First-principles data

KZrO3 (C2/m) by PBEsol → mean electronic relative permittivity 3.961, long-wavelength refractive index (mean over directions) 1.990
Ga2TeS5 (P1) by PBEsol → mean electronic relative permittivity 6.767, long-wavelength refractive index (mean over directions) 2.601
Sr3AsSb (Pmmn) by PBEsol (remark: doubtful) → mean electronic relative permittivity 9.541, long-wavelength refractive index (mean over directions) 3.089
Al4Sb3P (P-43m) by r2SCAN+D4 (remark: doubtful) → mean electronic relative permittivity 9.635, long-wavelength refractive index (mean over directions) 3.104
La2PbO5 (Pbam) by PBEsol (remark: doubtful) → mean electronic relative permittivity 6.333, long-wavelength refractive index (mean over directions) 2.517
CdAlInO4 (Imma) by PBEsol → mean electronic relative permittivity 4.471, long-wavelength refractive index (mean over directions) 2.115
Sr4CaBi2O2 (P4/mmm) by PBEsol (remark: doubtful) → mean electronic relative permittivity 12.20, long-wavelength refractive index (mean over directions) 3.492
Mg2AgAlS4 (I-42m) by LDA → mean electronic relative permittivity 4.986, long-wavelength refractive index (mean over directions) 2.233, birefringence (extraordinary less ordinary index) -0.070
Al5GaP5As (P1) by PBEsol → mean electronic relative permittivity 8.886, long-wavelength refractive index (mean over directions) 2.981
Zn6SnO8 (Fm-3m) by PBEsol (remark: doubtful) → mean electronic relative permittivity 4.970, long-wavelength refractive index (mean over directions) 2.229
SrZnC2O6 (R-3) by PBEsol → mean electronic relative permittivity 3.055, long-wavelength refractive index (mean over directions) 1.748
ScSi2TaO8 (I-4m2) by PBEsol → mean electronic relative permittivity 4.393, long-wavelength refractive index (mean over directions) 2.096, birefringence (extraordinary less ordinary index) 0.062
YSeF (P4/nmm) by EV93 (remark: doubtful) → mean electronic relative permittivity 6.586, long-wavelength refractive index (mean over directions) 2.566
Cd4S3Se (Cm) by PBEsol (remark: doubtful) → mean electronic relative permittivity 6.715, long-wavelength refractive index (mean over directions) 2.591; vs expt.: CdSe0.25S0.75 (alloy, P63mc): refractive index = 2.32 (film, transmission)
Cu2AgTaSSe3 (Cm) by PBEsol → mean electronic relative permittivity 6.606, long-wavelength refractive index (mean over directions) 2.570
CaB2SnO6 (R-3) by PBEsol → mean electronic relative permittivity 3.355, long-wavelength refractive index (mean over directions) 1.832, birefringence (extraordinary less ordinary index) -0.146; vs expt.: refractive index = 1.778 (at 589 nm, in the basal plane, mineral optical data), size of the birefringence = 0.118 (nordenskioldine)
AgCuAl2Te4 (I-42m) by PBEsol (remark: doubtful) → mean electronic relative permittivity 10.12, long-wavelength refractive index (mean over directions) 3.182
Na4InBr5 (I4/m) by N12 → mean electronic relative permittivity 3.422, long-wavelength refractive index (mean over directions) 1.850
magnesium gallate (R3m) by PBEsol → mean electronic relative permittivity 3.912, long-wavelength refractive index (mean over directions) 1.978, birefringence (extraordinary less ordinary index) -0.039; vs expt.: MgGa2O4 (spinel, Fd-3m): refractive index = 2 (single crystal, at 300 nm, ellipsometry)
LaYScAlO6 (R3) by PBEsol → mean electronic relative permittivity 4.560, long-wavelength refractive index (mean over directions) 2.135, birefringence (extraordinary less ordinary index) -0.155
BaCa2MgSnSiO8 (P3) by PBEsol → mean electronic relative permittivity 3.662, long-wavelength refractive index (mean over directions) 1.914, birefringence (extraordinary less ordinary index) 0.059
Ba2SrCaS4 (P2/m) by HLE16 → mean electronic relative permittivity 3.966, long-wavelength refractive index (mean over directions) 1.992
Au3TaSeS3 (R3m) by PBEsol (remark: doubtful) → mean electronic relative permittivity 7.749, long-wavelength refractive index (mean over directions) 2.784
Ba2Sr2SO3 (I4/mmm) by PBEsol → mean electronic relative permittivity 4.464, long-wavelength refractive index (mean over directions) 2.113
TlCdSbBr6 (P312) by HLE16 → mean electronic relative permittivity 3.368, long-wavelength refractive index (mean over directions) 1.835
K2O6ICl (Pm) by PBEsol → mean electronic relative permittivity 2.714, long-wavelength refractive index (mean over directions) 1.647
InAl3P3Sb (Pm) by PBEsol (remark: doubtful) → mean electronic relative permittivity 10.20, long-wavelength refractive index (mean over directions) 3.194
Zn12SbAs7O24 (P1) by PBEsol → mean electronic relative permittivity 3.545, long-wavelength refractive index (mean over directions) 1.883
Ga2AlB5N8 (R3m) by PBEsol → mean electronic relative permittivity 5.178, long-wavelength refractive index (mean over directions) 2.276
zinc silicate (R-3) by r2SCAN+D3(BJ) → mean electronic relative permittivity 2.971, long-wavelength refractive index (mean over directions) 1.724, birefringence (extraordinary less ordinary index) 0.030; vs expt.: refractive index = 1.691 (willemite, at 589 nm), size of the birefringence = 0.02 (rhombohedral)
RbCdSbBr5Cl (P1) by PBEsol → mean electronic relative permittivity 3.647, long-wavelength refractive index (mean over directions) 1.910
CaMgTeSO8 (P3m1) by PBEsol → mean electronic relative permittivity 2.961, long-wavelength refractive index (mean over directions) 1.721, birefringence (extraordinary less ordinary index) -0.136